First-principles data

At the HSE06 level, rhombohedral AlLaO₃ (ε_[112̄0] = +1%, uniaxial) shows a computed minimum direct band gap of 5.083 eV. In experiments on unstrained AlLaO3 (R-3c), the band gap is 5.6 eV (single crystal, optical measurement). According to r2SCAN+D3(BJ)-ATM, ordered Ga₀.₅Al₀.₅Te₀.₁₂₅Se₀.₈₇₅ in P3m1 (ε_[112̄0] = +2%, uniaxial) has a computed minimum direct band gap of 1.365 eV. According to GLLB-SC, BiCaAsO₆ in P312 has a computed minimum direct band gap of 3.820 eV. According to HSE06, SrNiCl6 in R-3m (remark: doubtful: it relaxed to a cell whose proportions differ from the given one's by over 8%) has a computed minimum direct band gap of 1.714 eV, a hole effective mass (harmonic mean over directions) of 2.870 m_e, a shear modulus (VRH average) of 3.90 GPa, a Young's modulus (Voigt–Reuss–Hill average) of 9.85 GPa, an elastic tensor component C11 of 3.70 GPa and an elastic tensor component C12 of 1.62 GPa. According to HSE06+D3(BJ), TeSe₂ in C2/m (-4.5% equibiaxial strain in (100), other strain components zero) has a computed minimum direct band gap of 1.445 eV, an energy relative to the unstrained structure of 37.31 meV per atom and a mean biaxial stress (tension positive) of -4.868 GPa. At the WC level, GaAl2Sb3 in C2221 shows a computed minimum direct band gap of 0.863 eV. According to LDA, PbSe in P4/nmm has a computed minimum direct band gap of 0.688 eV. As measured, PbSe (rocksalt, Fm-3m) has a smallest direct gap of 0.29 eV (300 K, direct). According to SCAN+rVV10, alpha-quartz SiO₂ (+1% equibiaxial strain in (0001)) has a computed minimum direct band gap of 6.774 eV. As measured, unstrained SiO2 (P42/mnm) has an optical gap of 8.75 eV (single crystal, 290 K, optical absorption threshold). According to HISS, InB₃N₄ in P4̄m2 has a computed minimum direct band gap of 3.531 eV. At the evGW@r2SCAN level, MgCdO2 in R3m (at 8 GPa) shows a computed minimum direct band gap of 2.856 eV. At the DD-RSH-CAM level, 2-MnP₄ in P1̄ (-1% equibiaxial strain in (010)) shows a computed minimum direct band gap of 1.967 eV. When unstrained MnP4 (monoclinic 8-layer (8L), C2/c) is measured, the band gap is 0.28 eV (single crystal, thermal gap, twice the resistivity activation energy, resistivity vs temperature). At the GW (G0W0@r2SCAN) level, HIrS2 in P3m1 shows a computed minimum direct band gap of 2.701 eV.